Computed values

| Compound | Symmetry | Case | Functional | Result | observed |
|---|---|---|---|---|---|
| Al3PAsSb | P3m1 | - | PBE | C13 32.12 GPa; C33 130.5 GPa; C44 32.27 GPa; ν_VRH 0.256; H_V (empirical estimate) 5.574 GPa; aggregate compressional wave velocity V_P 5.702 km/s | - |
| BaCaNb2O6 | P4/mmm | - | PBEsol | E_f -2.90 eV atom⁻¹ | - |
| Ti3Bi | P63/mmc | - | r2SCAN+SOC | DOS within ~0.2 eV of E_F 1.457 states/eV per atom | - |
| Zn5SSe3Te | Imm2 | - | PBEsol | a-axis lattice constant 4.018 Å; unit-cell edge length b 4.019 Å; length of lattice vector c 28.22 Å; ρ 5.273 g cm⁻³; nearest-neighbor distance averaged over all atoms 2.435 Å; shortest Se–neighbor distance in the first coordination shell 2.445 Å | - |
| zinc-blende CdSe | - | biaxial ε_∥ = -1.5%, (111) plane | PET-OMat-S (machine-learned potential) | strain energy E_s 3.314 meV per atom; average in-plane stress (tensile positive) -1.212 GPa | - |
| InGaZnO4 | R3m | uniaxial [0001] strain of +3% | PBEsol | electron band mass 0.18 m₀ | unstrained InGaZnO4 (amorphous): electron mass = 0.34 m_e |
| HfNbO4 | Pc | - | PBE | DOS within ~0.4 eV of E_F 0.421 states/eV per atom | - |
| FeCo6Ni5 | P3m1 | - | EAM (force field) | mean atomic volume 11.1 Å^3/atom | - |
| vacancy-ordered double perovskite Rb2SnBr6 | Fm-3m | - | PBEsol | computed energy band gap 1.12 eV | - |
| TiAlCu2 | P4mm | - | PBEsol | mean atomic volume 13.4 Å^3/atom | TiAlCu2 (Fm-3m): volume = 13.66 Å³/atom (diffraction) |
| Rb4PCl | P-6m2 | - | PET-MAD-S 1.6 (machine-learned potential) | mean atomic volume 36.0 Å^3/atom | - |
| Sr2TiSnO6 | I4/m | -4.5% biaxial strain in the (100) plane | PBE0 | computed energy band gap 5.79 eV | - |
| Pb2ScTaO6 | Amm2 | - | PBE | hole eff. mass (directional harmonic avg.) 0.630 m₀ | - |
| LiBaAs | P-6m2 | biaxial ε_∥ = -1.2%, (0001) plane | PBEsol | mean atomic volume 25.8 Å^3/atom | - |
| Hf4ZrN5 | Immm | biaxial ε_∥ = +0.5%, (001) plane | PBEsol | DOS within ~0.2 eV of E_F 0.285 states/eV per atom; strain energy E_s 0.865 meV per atom; average in-plane stress (tensile positive) 2.615 GPa | - |
| C14 ScFe2 | P63/mmc | - | PET-OMat-S (machine-learned potential) | mean atomic volume 14.1 Å^3/atom | ScFe2 (Fd-3m): volume = 14.53 Å³/atom (diffraction) |